Computed values

| crystal | symmetry | experimental value | functional | result |
|---|---|---|---|---|
| rhombohedral Sc2ZrFe9 | R-3m | - | r2SCAN meta-GGA | average Sc Bader charge 1.44 e; average Zr Bader charge 1.57 e; average Fe Bader charge -0.50 e |
| orthorhombic La2YSn7 | Cmmm | - | r2SCAN meta-GGA | bare conduction-electron plasma energy E_p 3.58 eV; lowest of the three principal unscreened plasma energies 1.93 eV; ħω of the lowest plasmon 13.35 eV; −ε′/ε″ (633 nm) 0.15; solar energy absorption of an opaque layer 36 %; visible light transmittance of a 10 nm film 20 % |
| cubic MgRuIrSb | F-43m | - | r2SCAN meta-GGA | atomic volume 15.5 Å^3/atom |
| 2H-silicon carbide | P6_3mc | refractive index = 2.6686 (2H, at 500 nm), electronic permittivity = 6.51 (in the basal plane, long-wavelength limit of Cauchy fit to measured indices); SiC (phase not stated): size of the birefringence = 0.043 (visible) | r2SCAN shifted to the HSE06 gap | static index of refraction (electronic only) 2.50; electronic part of the relative permittivity (ε_el) 6.23; refractive index at a wavelength of 589 nm 2.56; long-wavelength refractive-index anisotropy 0.057; refractive-index anisotropy at 589 nm 0.065; reciprocal dispersive power 32 |
| trigonal Sr3Mn2Cu2As4 | P-3m1 | - | r2SCAN shifted to the HSE06 gap | real part of the refractive index at 589 nm with the electric field perpendicular to c 4.02; index of refraction along c at a wavelength of 589 nm 3.87 |
| cubic Ni5AuTe8 | F-43m | - | r2SCAN meta-GGA | formation energy from the elements -0.19 eV per atom |
| Mn3Sb5O9I3 | P-1 | - | r2SCAN+U+rVV10 | valence-band density-of-states effective mass 4.8 m_0; valence band effective density of states N_v at 300 K 2.6e+20 cm^-3; ΔE to next VB (same spin) 0.01 eV |
| RuZn15 | P-6m2 | - | r2SCAN meta-GGA | average QTAIM atomic volume of Ru 17.9 Å^3; average QTAIM atomic volume of Zn 13.6 Å^3 |